Calculated properties

r2SCAN run on rock-salt sodium fluoride finished: direction-averaged hole mass m_h (harmonic mean) = 2.452 m0
LDA run on rock-salt lithium chloride finished: direction-averaged hole mass m_h (harmonic mean) = 1.191 m0, polycrystalline shear modulus in the Voigt-Reuss-Hill approximation = 27.35 GPa, Hill Young's modulus E_H = 67.12 GPa, elastic stiffness c11 = 76.79 GPa, elastic stiffness c12 = 23.09 GPa, elastic stiffness c44 = 27.68 GPa; vs experiment: shear modulus 20.04 GPa (rock salt, 300 K, Hill average of measured single-crystal constants, ultrasonic pulse), Young's modulus 47.97 GPa (NaCl structure, polycrystal, 298 K, Voigt-Reuss-Hill average of single-crystal constants, from single-crystal elastic constants), C11 49.43 GPa (NaCl structure, single crystal, 298 K, adiabatic, ultrasonic), C12 22.6 GPa (300 K), C44 24.6 GPa (rock-salt, single crystal, 298 K)